Calculations on K<sub>2</sub>PbF<sub>2</sub>I<sub>4</sub> (I4/mmm, no. 139) with DFT-LDA yield a calculated band-gap energy of 0.30 eV.
With HSEsol, we obtain for Cd2SnGeP4 (Fmm2) a calculated band-gap energy of 0.63 eV.
With GGA-PBEsol, we obtain for Pb<sub>2</sub>CdSnS<sub>4</sub> (R-3m, no. 166) (fixed Pb<sub>2</sub>CdSnSe<sub>4</sub> cell) a calculated band-gap energy of 0.45 eV.
Calculations on Lu<sub>2</sub>GaSi<sub>2</sub> (Immm, no. 71) with AM05 yield a calculated band-gap energy of 0.00 eV.
Calculations on Zn<sub>2</sub>Ti<sub>2</sub>SnO<sub>8</sub> (C2/m, no. 12) with HSE yield a calculated band-gap energy of 4.01 eV.
With HSE, we obtain for AlB2 (P6/mmm) (+3% uniaxial strain along [11-20]) a calculated band-gap energy of 0.00 eV.
With r²SCAN, we obtain for Heusler FeCo<sub>2</sub>Ga (+1.6% (001) biaxial strain) a calculated band-gap energy of 0.00 eV. As measured, unstrained FeCo2Ga (Fm-3m) has a band gap of 0 eV (metallic, no gap).
With r²SCAN+D3(BJ), we obtain for CH<sub>7</sub>P<sub>7</sub>O<sub>4</sub> (Pc, no. 7) a calculated band-gap energy of 1.34 eV.
Calculations on MgGaF5 (C2/c) with HSE yield a calculated band-gap energy of 7.77 eV.
With HSE, we obtain for Cu<sub>2</sub>CoGaSe<sub>4</sub> (Fmm2, no. 42) (uud state) a calculated band-gap energy of 0.00 eV.
With TASK, we obtain for CrPb<sub>2</sub> (P6<sub>2</sub>22, no. 180) a calculated band-gap energy of 0.00 eV.
With rev-vdW-DF2, we obtain for TlI-type SnS a calculated band-gap energy of 0.31 eV. In experiments on SnS (alpha-SnS, orthorhombic Pnma), the band gap is 1.05 eV.
Calculations on NbW<sub>8</sub> (I4/mmm, no. 139) (+1.5% (001) biaxial strain) with r²SCAN yield a calculated band-gap energy of 0.00 eV.
Calculations on Ba<sub>2</sub>BiInS<sub>5</sub> (Cmc2<sub>1</sub>, no. 36) with HSE yield a calculated band-gap energy of 2.37 eV. In the lab, Ba2BiInS5 (Cmc21) shows a band gap of 1.55 eV (UV-vis-NIR optical absorption).
With mTASK, we obtain for Ta2O5 (C2/m) (+2.4% uniaxial strain along [100]) a calculated band-gap energy of 4.42 eV. Experiment gives unstrained Ta2O5 (phase not stated) a band gap of 4.0 eV.
With HSE06+D3(BJ), we obtain for C<sub>18</sub>H<sub>10</sub>Se<sub>4</sub> (P-1, no. 2) a calculated band-gap energy of 1.04 eV.
Calculations on SrCaAg<sub>2</sub>O<sub>4</sub> (C2/m, no. 12) with HSE yield a calculated band-gap energy of 1.57 eV.
Calculations on LaAg<sub>3</sub>O<sub>4</sub> (Pm-3n, no. 223) with vdW-DF yield a calculated band-gap energy of 0.00 eV.
Calculations on L12 Fe<sub>3</sub>Ga (Pm-3m, no. 221) (120° spin structure) with GGA-PBEsol yield a calculated band-gap energy of 0.00 eV.
Calculations on OsS<sub>2</sub>Br<sub>12</sub> (C2/m, no. 12) (at 1.5 GPa) with HSE yield a calculated band-gap energy of 1.17 eV.
Calculations on Sc<sub>2</sub>S<sub>2</sub>Te (I4/mmm, no. 139) with r²SCAN-L yield a calculated band-gap energy of 0.63 eV.
Calculations on Ga<sub>5</sub>ScN<sub>6</sub> (Pmm2, no. 25) with DSH yield a calculated band-gap energy of 3.52 eV.
Calculations on Nb2VPt (P42/mmc) (spins alternating (110) planes) with GGA-PBEsol yield a calculated band-gap energy of 0.00 eV.
With r²SCAN+D3(BJ), we obtain for HgGaBr4 (P-1) (+1.5% biaxial strain in the (001) plane) a calculated band-gap energy of 2.72 eV.